DFT results

Task: estimate the r2SCAN meta-GGA result for the Cr-Ru-Zn-Ga compound CrRu₂ZnGa (Pmmn, No. 59).
Answer: density of states within about 0.4 eV of the Fermi level 0.490 states/eV per atom, spin polarisation near the Fermi level 48.45 % and largest spin moment on one atom 1.814 μB

Task: estimate the WC result for Al₄Ga₄AsPSb₆ (Cm, No. 8) (at 6 GPa).
Answer: density of states within about 0.4 eV of the Fermi level 0.053 states/eV per atom

Task: estimate the DFT-LDA result for the indium tin antimonide InSn₂Sb₃ (Cm, No. 8).
Answer: density of states within about 0.4 eV of the Fermi level 0.332 states/eV per atom

Task: estimate the DFT (PBEsol) result for inverse spinel Fe₂MgO₄ (Imma, No. 74).
Answer: density of states within about 0.4 eV of the Fermi level 0.243 states/eV per atom, spin polarisation near the Fermi level 3.75 %, shear modulus (Hill average) 70.12 GPa, Young's modulus (Hill average) 184.2 GPa, largest spin moment on one atom 3.359 μB and Poisson's ratio (Hill average) 0.313
In experiments on Fe2MgO4 (alloy, Fd-3m), the shear modulus is 80.1 GPa (ultrasonics at 300 MPa). In experiments on Fe2MgO4 (spinel, Fd-3m), the ordered moment is 2.48 μB (for Fe, Fe3+ on octahedral B site, 14 mol% Mg on A sites, neutron diffraction).

Task: estimate the r2SCAN meta-GGA result for Ir₃CoLa₂B₄C₂ (P4₂/nnm, No. 134).
Answer: density of states within about 0.4 eV of the Fermi level 0.533 states/eV per atom and energy relative to the C222 order 1.533 meV/atom

Task: estimate the r2SCAN meta-GGA result for Zr₂Hf₂Se₇Te (Cm, No. 8) (at 6 GPa).
Answer: density of states within about 0.4 eV of the Fermi level 0.145 states/eV per atom

Q: What does TM give for the nickel aluminum phosphide Ni₈Al₂P (Immm, No. 71) (+2.4% uniaxial strain along [100])?
A: The density of states within about 0.4 eV of the Fermi level is 0.762 states/eV per atom.

Task: estimate the r2SCAN meta-GGA result for the magnesium cadmium boride MgCdB₄ (Fmmm, No. 69).
Answer: density of states within about 0.4 eV of the Fermi level 0.211 states/eV per atom and energy relative to the Pmmm order -1.768 meV/atom

Q: What does r2SCAN meta-GGA give for the Zr-Ni-Pt-Sn compound Zr₄Ni₅Pt₃Sn₄ (P4̄3m, No. 215)?
A: The density of states within about 0.4 eV of the Fermi level is 0.552 states/eV per atom.

Q: What does HISS give for CO₂ (Fm3̄m, No. 225)?
A: The density of states within about 0.4 eV of the Fermi level is 0.371 states/eV per atom.

Q: What does AM05 give for the Ni-Au-In compound Ni₇AuIn₄ (P6̄m2, No. 187)?
A: The density of states within about 0.4 eV of the Fermi level is 0.766 states/eV per atom.

Q: What does HSE06 hybrid DFT give for TaTiW2Mo2 (I4/mmm)?
A: The density of states within about 0.4 eV of the Fermi level is 0.669 states/eV per atom.

Q: What does DFT (PBEsol) give for the Mn-Co-In compound Mn₅Co₆In (Cmmm, No. 65) (remark: doubtful)?
A: The density of states within about 0.4 eV of the Fermi level is 0.762 states/eV per atom.

Task: estimate the HSE06 hybrid DFT result for the titanium tantalum selenide Ti₃TaSe₈ (P3̄m1, No. 164).
Answer: density of states within about 0.4 eV of the Fermi level 0.256 states/eV per atom

Task: estimate the r2SCAN meta-GGA result for the zirconium ruthenium silicide ZrRuSi (Pnma, No. 62) (+2.4% uniaxial strain along [001], other dimensions held).
Answer: density of states within about 0.4 eV of the Fermi level 0.443 states/eV per atom, energy relative to the unstrained cell 7.767 meV/atom and uniaxial stress, positive in tension 6.435 GPa

Task: estimate the r2SCAN meta-GGA result for Ge3Sn8C (P3m1) (+3% biaxial strain in the (0001) plane).
Answer: density of states within about 0.4 eV of the Fermi level 0.153 states/eV per atom, energy relative to the unstrained cell 15.61 meV/atom and mean in-plane stress, positive in tension 2.854 GPa

Task: estimate the BLYP result for Ta₃ZrSi₂C₆ (P3m1, No. 156).
Answer: density of states within about 0.4 eV of the Fermi level 0.275 states/eV per atom

Q: What does DFT-LDA give for Nb7C2N5 (Immm) (+2% biaxial strain in the (010) plane)?
A: The density of states within about 0.4 eV of the Fermi level is 0.434 states/eV per atom.

Task: estimate the r2SCAN meta-GGA result for the Pt-Co compound Pt₇Co (I4/mmm, No. 139) (remark: not the ground state).
Answer: density of states within about 0.4 eV of the Fermi level 1.107 states/eV per atom, shear modulus (Hill average) 79.71 GPa, Young's modulus (Hill average) 216.8 GPa, largest spin moment on one atom 2.402 μB, Poisson's ratio (Hill average) 0.360 and longitudinal speed of sound in a polycrystal 4.291 km/s

Q: What does HISS give for the Ta-V-Rh-Ni compound TaV₂Rh₃Ni₆ (C2/m, No. 12) (+4.5% biaxial strain in the (100) plane)?
A: The density of states within about 0.4 eV of the Fermi level is 0.425 states/eV per atom.

Q: What does TM give for C₁₃H₆Se₁₂ (P1̄, No. 2) (on the lattice of C13H6S12)?
A: The density of states within about 0.4 eV of the Fermi level is 0.065 states/eV per atom.

Q: What does rev-vdW-DF2 give for Ga₃B₅N₅As₃ (P3m1, No. 156) (on the lattice of Al3B5N5As3)?
A: The density of states within about 0.4 eV of the Fermi level is 0.307 states/eV per atom.

Q: What does BLYP give for the Ir-Cu-Ni compound Ir₄CuNi₃ (Pmm2, No. 25)?
A: The density of states within about 0.4 eV of the Fermi level is 1.299 states/eV per atom.

Task: estimate the DFT (PBEsol) result for IrMn (P4/mmm) (+1.5% biaxial strain in the (001) plane, other dimensions held).
Answer: density of states within about 0.4 eV of the Fermi level 1.020 states/eV per atom, largest spin moment on one atom 2.233 μB, orbital moment of the most magnetic element 0.069 μB, energy relative to the unstrained cell 9.520 meV/atom and mean in-plane stress, positive in tension 7.802 GPa

Task: estimate the MGGAC result for the Hf-Pd-Fe-Ga compound HfPdFeGa (I4̄m2, No. 119) (+3.6% shear strain between [001] and [110]).
Answer: density of states within about 0.4 eV of the Fermi level 0.526 states/eV per atom and largest spin moment on one atom 1.915 μB

Q: What does DFT-LDA give for the tin telluride SnTe₂ (P6̄m2, No. 187) (remark: doubtful)?
A: The density of states within about 0.4 eV of the Fermi level is 0.572 states/eV per atom.

Q: What does HISS give for the La-Pb compound La₄Pb₃ (R3̄, No. 148) (remark: doubtful)?
A: The density of states within about 0.4 eV of the Fermi level is 0.303 states/eV per atom.

Task: estimate the r2SCAN meta-GGA result for Ge₅Si₃C₆ (Cm, No. 8) (+2% biaxial strain in the (001) plane).
Answer: density of states within about 0.4 eV of the Fermi level 0.068 states/eV per atom and mean in-plane stress, positive in tension 5.770 GPa

Q: What does DFT-LDA give for the Ir-Rh-Al-Ga compound Ir₂Rh₄Al₃Ga₃ (Pmmm, No. 47) (remark: doubtful: the average over energy may be far from the value at the Fermi level itself, and can even change the other way)?
A: The density of states within about 0.4 eV of the Fermi level is 0.386 states/eV per atom.

Q: What does DFT (PBEsol) give for Cu₂NCl (P6̄m2, No. 187)?
A: The density of states within about 0.4 eV of the Fermi level is 0.772 states/eV per atom, the spin polarisation near the Fermi level is 6.51 % and the largest spin moment on one atom is 0.480 μB.

Q: What does DFT-LDA give for Ge₃Sc₂Se₃Te₃ (R3m, No. 160) (+1.2% biaxial strain in the (0001) plane)?
A: The density of states within about 0.4 eV of the Fermi level is 0.248 states/eV per atom.

Task: estimate the r2SCAN meta-GGA result for the Pt-Co-Al compound PtCo₅Al₆ (Cmmm, No. 65) (on the lattice of PtRu5Al6).
Answer: density of states within about 0.4 eV of the Fermi level 0.496 states/eV per atom, spin polarisation near the Fermi level -4.09 % and largest spin moment on one atom 0.982 μB